* tetragonal F7Mn2Rb3 in I4/mmm, tetragonal: r²SCAN+U bulk modulus 52 GPa
* rhombohedral BiFeO3 in R3c: r²SCAN+U bulk modulus 112 GPa [experimental value: bulk modulus = 100 GPa (powder, synchrotron XRD in a diamond anvil cell at room temperature)]
* orthorhombic BGe2Ti5V in Amm2, orthorhombic: DFT (r2SCAN) bulk modulus 158 GPa
* rhombohedral AsCu3S3 in R3c, rhombohedral: DFT (r2SCAN) bulk modulus 48 GPa
* PdGeS in Pca21: r²SCAN+rVV10 bulk modulus 125 GPa
* monoclinic BeCl3Li in C2, monoclinic: DFT (r2SCAN) bulk modulus 15 GPa
* tetragonal Co2Ge2Ho in I4/mmm, tetragonal: DFT (PBE) bulk modulus 132 GPa
* tetragonal Ba2O8Si2V in P4bm, tetragonal: r²SCAN+U bulk modulus 90 GPa
* orthorhombic Sb2Se3 in Pnma: r²SCAN+rVV10 bulk modulus 27 GPa [experimental value: bulk modulus = 30 GPa (powder, pressure-volume equation of state)]
* orthorhombic B5Ce2Sc in Pmma, orthorhombic: DFT (PBE) bulk modulus 123 GPa
* Fe2UO6 in P-31m: r²SCAN+U bulk modulus 201 GPa
* tetragonal In4MgSnZr2 in I4/mmm, tetragonal: DFT (r2SCAN) bulk modulus 79 GPa
* tetragonal CeCuGe2Ir in P4/nmm, tetragonal: DFT (PBE) bulk modulus 121 GPa
* hexagonal LiBC (lithium borocarbide) in P6_3/mmc, hexagonal: r²SCAN+rVV10 bulk modulus 160 GPa
* rocksaline MgMoN2: DFT (r2SCAN) bulk modulus 256 GPa
* orthorhombic CoNi2Re in Pmmn, orthorhombic, no spin: DFT (r2SCAN) bulk modulus 295 GPa
* NaOH in Cmcm: r²SCAN+rVV10 bulk modulus 46 GPa
* Y2RuRh in Fm-3m: DFT (r2SCAN) bulk modulus 119 GPa
* tetragonal La2PbSe4 in I-42d, tetragonal: r²SCAN+rVV10 bulk modulus 64 GPa
* tetragonal Cl3Sr2 in P4_2/mcm, tetragonal, no spin: DFT (r2SCAN) bulk modulus 28 GPa
* hexagonal ScSe (scandium monoselenide) in P6_3/mmc, hexagonal: DFT (r2SCAN) bulk modulus 87 GPa
* Os3Ir2Cu3 in P-6m2: DFT (r2SCAN) bulk modulus 282 GPa
* orthorhombic Ga2IrRuY2 in Pmn2_1, orthorhombic: DFT (PBE) bulk modulus 117 GPa
* tetragonal Ru9Sn4Ti7 in I-4, tetragonal: DFT (r2SCAN) bulk modulus 209 GPa